First-principles data

When a (110)-oriented SeZn surface (6.0 Å thick film) is calculated with HSE06, the valence band maximum below the vacuum level is 6.28 eV. In experiments on it, the ionisation energy is 6.82 eV ((110) face). When a sheet of MoS2 is calculated with PBE, the valence band maximum below the vacuum level is 5.97 eV. When a (10-10)-oriented wurtzite CdTe surface (P63mc, hexagonal) (7.9 Å thick film) is calculated with WC, the valence band maximum below the vacuum level is 5.32 eV. In experiments on CdTe (F-43m), the ionisation energy is 5.72 eV. When the (100) surface of SiSn (Imm2) (4.2 Å film, hydrogen-capped) is calculated with LDA, the valence band maximum below the vacuum level is 4.99 eV. We ran rSCAN on the (100) surface of BSbO4 (I-4) (7.2 Å film) and found that its valence band maximum below the vacuum level is 6.90 eV. When a (0001)-oriented film of Ge3N4 (ca. 8 Å thick, outermost nitrogen exchanged for antimony) is calculated with PBE0@PBE, the valence band maximum below the vacuum level is 6.03 eV. When a (11-20)-oriented trigonal Al3AsNP surface (P3m1, trigonal) (3.7 Å thick film) is calculated with PBEsol, the valence band maximum below the vacuum level is 5.58 eV. We ran LDA on a (110)-oriented chalcopyrite CuGaSe2 surface (7.8 Å thick film) and found that its valence band maximum below the vacuum level is 5.33 eV. When the (11-20) surface of ScAlO3 (R3c) (7.7 Å film) is calculated with PBE, the valence band maximum below the vacuum level is 6.59 eV. When a (11-20)-oriented rhombohedral AlInO3 surface (R3m, rhombohedral) (11.5 Å thick film) is calculated with HSEsol, the valence band maximum below the vacuum level is 7.46 eV. We ran r2SCAN on the (001) surface of AgReO4 (I41/a) (11.6 Å film) and found that its valence band maximum below the vacuum level is 7.34 eV. We ran r²SCAN+D4 on a sheet of Sb4Se3Te3 (C2/m) (1 layer) and found that its valence band maximum below the vacuum level is 5.24 eV.